DFT results

crystal  space group  system  theory  result  expt.
orthorhombic WMn2B2C  Cmmm, #65  -  DFT (r2SCAN)  formation energy -0.3 eV/atom  -
La4Co5Ru  C2/m  temperature: 1200  PET-OMat, by classical dynamics at 300 K  linear thermal expansion coefficient at 300 K from molecular dynamics with a universal interatomic potential 14.3 ppm/K  -
tetragonal Ba3In2F12  P4/mbm, #127  -  hybrid DFT (HSE06)  calculated min. direct gap 7.05 eV  -
CaIr2O5  Pnma  -  DFT (r2SCAN)  formation energy -1.4 eV/atom  -
rhombohedral CuC5  R-3m, #166  -  r2SCAN+rVV10  ρ 3.36 g/cm^3; energy relative to the most stable decomposition products 149 meV per atom; cohesion energy 6.96 eV/atom; DOS at the Fermi level 0.05 per eV per atom  -
orthorhombic ThMnSi2  Cmcm, #63  double counting: fixed, bands: r2scan, kelvin: 600  r2SCAN+DMFT at 600 K with a fixed double counting, paramagnetic  DMFT spectral gap in the paramagnetic state 0.0 eV; long-time μ_loc (DMFT) 1.98 Bohr magnetons; instantaneous local moment (DFT+DMFT) 2.65 Bohr magnetons  -
rhombohedral CaC2 (calcium carbide)  R-3m, #166  -  DFT (r2SCAN)  incompressibility 73 GPa  CaC2 (CaC2-I, tetragonal, I4/mmm): bulk modulus 62 GPa (powder, in situ high-pressure XRD)
tetragonal GaSiSb  P-42m, #111  -  r2SCAN+rVV10  V/N 25 A^3/atom  -